A substitutional carbon impurity at the oxygen site (C_O) in akimotoite (MgSiO3) (1 in 42) was studied in HSE06+SOC, where its calculated widest gap in the density of states around EF equals 3.056 eV, its calculated highest occupied to lowest unoccupied eigenvalue gap equals 3.056 eV, its total spin magnetic moment of the cell equals 2 μB, its maximum local spin moment equals 0.787 μB and its largest orbital moment magnitude on any atom equals 0.000 μB. Experimentally, undoped MgSiO3 (enstatite, Pbca) has a band gap of 8.8 eV (300 K, normal-incidence specular reflectance).

Within HSE06 hybrid DFT, the neutral yttrium vacancy (V_Y) in Y2Sc2CSb2 (I4/mmm) (35-atom cell) is found to have a near-Fermi-level density of states (DOS, window half-width ≈ 0.4 eV) of 0.547 states/eV per atom.

A neutral copper-on-palladium antisite (Cu_Pd) (8-fold site) in Pd3AgCu2 (P4/mmm) (24-atom cell) was studied in r2SCAN+D3(BJ), where its near-Fermi-level density of states (DOS, window half-width ≈ 0.4 eV) equals 0.644 states/eV per atom.

Within AM05+SOC, the neutral aluminum vacancy (V_Al) (next to 4 P) in GaAl5P3Sb3 (Pmm2) (24-atom cell) is found to have a calculated widest gap in the density of states around EF of 0.528 eV and a calculated highest occupied to lowest unoccupied eigenvalue gap of 0.000 eV.

Within DFT-LDA, MgGaNO(100) surface (Pca2_1) (5.6 Å film) is found to have an E_vac − E_CBM of 3.7 eV.

Within r2SCAN meta-GGA, MgLa2Ir3Ga4 (P-4m2) is found to have a near-Fermi-level density of states (DOS, window half-width ≈ 0.4 eV) of 0.644 states/eV per atom.

Within HSE12s, Mn2Sn3O8(110) surface (C2/m) (10.5 Å film) is found to have a total magnetic moment per atom of 0.8 μB per atom.

A substitutional arsenic impurity at the nitrogen site (As_N) (site 2 of 2) in Nb6CN2 (P312) (1 in 6) was studied in r2SCAN meta-GGA, where its near-Fermi-level density of states (DOS, window half-width ≈ 0.4 eV) equals 0.390 states/eV per atom.

In2Si2O7 (C2/m) was studied in MACE-MPA-0 (machine-learned potential), where its heat of formation equals -2.4 eV per atom.

A neutral Ti vacancy in ZnTiN2 (I-42d) (40-atom cell) was studied in r2SCAN+rVV10, where its total spin magnetic moment of the cell equals 4 μB and its maximum local spin moment equals 0.637 μB.

V3Mo(110) surface (Cmcm) (9.8 Å film) was studied in r2SCAN+D3(BJ)-ATM, where its surface formation energy equals 3.3 J/m².

Zr3Ni (Cmcm) was studied in GGA-PBEsol, where its Debye temperature from elastic wave velocities equals 278.4 K.

Li4Sn2S5O (Cm) was studied in MACE-MPA-0+D3(BJ) (machine-learned potential), where its heat of formation equals -1.1 eV per atom.

Within SevenNet-0 (machine-learned potential), FeBi2SnO6(010) surface (P2_1/c) (9.0 Å film) is found to have a surface formation energy of 0.6 J/m².

Ga substituting for Ge (site 1 of 2) in Ge3Si5 (I-42m) (1 in 12) was studied in r2SCAN+rVV10, where its substitution energy E_sub equals 0.5 eV.

Hf5Mn4Ga (P4/mmm) was studied in HISS, where its calculated band-gap energy equals 0.0 eV.

Within MACE-MPA-0 (machine-learned potential), a neutral niobium self-interstitial (Nb_i) in NiNbGe2 (P4/nmm) (32-atom cell, from the pure elements) is found to have a formation energy of 3.3 eV.

Within HSE06 hybrid DFT, a substitutional arsenic impurity at the bismuth site (As_Bi) in InBi (P4/nmm) (1 in 16) is found to have a near-Fermi-level density of states (DOS, window half-width ≈ 0.4 eV) of 0.249 states/eV per atom.

Within r2SCAN meta-GGA, a substitutional tin impurity at the indium site (Sn_In) (site 2 of 4) in In4Ga2AsSb5 (P3m1) (1 in 12) (remark: doubtful) is found to have a substitution energy E_sub of 0.7 eV.

Within HSE06 hybrid DFT, Cr3Pd (Pm-3n) is found to have a heat of formation of 1.2 eV per atom.

The neutral yttrium vacancy (V_Y) (site 2 of 2) in Y4SnC2Bi (P-6m2) (32-atom cell, from the pure elements) was studied in PET-OMAD-S (machine-learned potential), where its formation energy equals 4.7 eV.

Cd4HgSTe4(11-20) surface (R3m) (4.5 Å film) was studied in HSE06 hybrid DFT, where its calculated band-gap energy equals 2.6 eV.

Within r2SCAN meta-GGA, N substituting for O (site 3 of 4) in CaZrTi2O7 (C2) (1 in 21) is found to have a total spin magnetic moment of the cell of 1 μB and a maximum local spin moment of 0.665 μB.

Ca4Ru4B3C (I4mm) was studied in r2SCAN meta-GGA, where its average volume per atom equals 21 Å^3/atom.

InSb2O4Cl (P4/mmm) was studied in r2SCAN meta-GGA, where its unit-cell parameter a equals 3.720 Å, its unit-cell parameter c equals 8.740 Å, its crystal density equals 6.287 g/cc, its average nearest-neighbor distance ⟨dNN⟩ equals 2.305 Å and its avg. distance from Cl to its 20 NNs equals 3.476 Å.

LiAlSnSe4 (Imma) was studied in SevenNet-0 (machine-learned potential), where its average volume per atom equals 24 Å^3/atom.

Ir4Ni(100) surface (I4/m) (8.9 Å film) was studied in r2SCAN meta-GGA, where its average nearest-neighbor distance ⟨dNN⟩ equals 2.609 Å, its film thickness measured between the outermost atomic centers equals 8.121 Å and its shortest interatomic distance equals 2.588 Å.

Sc6PtSe2(10-10) surface (P-62m) (12.9 Å film) was studied in r2SCAN+SOC (remark: doubtful: it includes the strain energy of another functional's geometry), where its surface formation energy equals 0.7 J/m².

Within r2SCAN meta-GGA, the (100) surface of B19 MoRh (Pmma) (6.6 Å film) is found to have a surface formation energy of 2.6 J/m².

LiAlSe2 (I-42d) was studied in HSE06 hybrid DFT, where its calculated widest gap in the density of states around EF equals 3.968 eV and its calculated highest occupied to lowest unoccupied eigenvalue gap equals 3.968 eV. Experiment gives LiAlSe2 (Pna21) a band gap of 3.6 eV (powder, optical band gap).

A substitutional tin impurity at the indium site (Sn_In) in Ti2InN (R-3m) (1 in 7) was studied in r2SCAN+SOC, where its near-Fermi-level density of states (DOS, window half-width ≈ 0.4 eV) equals 0.578 states/eV per atom.

Within N12, a neutral Sr-on-In antisite in SrMgIn2Al (I-4m2) (25-atom cell) is found to have a near-Fermi-level density of states (DOS, window half-width ≈ 0.4 eV) of 0.387 states/eV per atom.